Simulation summary

Q: What does HSE06 give for Ga4AlAs3N2 (C2) (at 16 GPa)?
A: The volume is 15 Å³ per atom.

Q: What does r2SCAN give for rhombohedral Na2O6SnTe (No. 146) (uniaxial strain ∥ [0001]: -1%)?
A: The lattice constant a is 5.347 Å, the lattice constant c is 15.64 Å, the density is 4.996 g/cm³, the mean distance to the nearest neighbour is 2.024 Å, the shortest distance from Te to its first shell of neighbours is 1.928 Å and the longest distance from Te to its first shell of neighbours is 1.957 Å.

Q: What does PET-MAD-S 1.6 (machine-learned potential) give for triclinic francium silver gold sulfide Fr2Ag3Au3S4 (No. 2) (remark: doubtful: it relaxed to a cell whose proportions differ from the given one's by over 8%)?
A: The bulk modulus is 11 GPa.

Task: estimate the PBEsol result for hexagonal Sc-Zr-Zn compound ScZrZn6 (No. 187).
Answer: resistivity at 300 K 27 μΩ cm

Task: estimate the PET-OMat-S (machine-learned potential) result for In3GaSeS3 (Pm) (-3% biaxial strain in the (001) plane, other dimensions held) (remark: without LO-TO splitting).
Answer: top optical phonon 333 cm⁻¹

Q: What does r2SCAN give for monoclinic lithium lanthanum niobium oxide LiLa2NbO6 (No. 14)?
A: The lattice constant a is 5.621 Å, the lattice constant b is 5.777 Å, the lattice constant c is 9.711 Å, the density is 6.095 g/cm³, the mean distance to the nearest neighbour is 2.084 Å and the β of the conventional cell is 125.1 °.
When LiLa2NbO6 (P21/c) is measured, a = 5.603, b = 5.763 Å (3.5 K, neutron powder diffraction, on the paper's own axes).

Q: What does PBEsol give for orthorhombic gadolinium scandate (No. 62) (uniaxial strain ∥ [001]: -2%)?
A: The net moment is 1.4 μB per atom.

Q: What does PBEsol give for rhombohedral ditungsten carbide (No. 166) (remark: without LO-TO splitting)?
A: The top optical phonon is 699 cm⁻¹.

Task: estimate the r2SCAN result for rhombohedral scandium yttrium aluminum nitride Sc2YAl2N5 (No. 160).
Answer: energy of formation -1.7 eV per atom

Task: estimate the r2SCAN result for cubic nickel silver nitride Ni3AgN (No. 221) (biaxial ε∥ = +1.5%, (001) plane).
Answer: density 8.926 g/cm³, mean distance to the nearest neighbour 2.055 Å, shortest distance from Ag to its first shell of neighbours 2.684 Å, longest distance from Ag to its first shell of neighbours 2.721 Å and strain normal to the (001) plane -1.306 %

Q: What does r2SCAN+rVV10 give for rhombohedral cadmium chromium fluoride CdCrF6 (No. 148)?
A: The net moment is 0.2 μB per atom.

Task: estimate the r2SCAN result for monoclinic Ge3Se8Sn (No. 5).
Answer: mean electronic relative permittivity 6.455 and long-wavelength refractive index (mean over directions) 2.541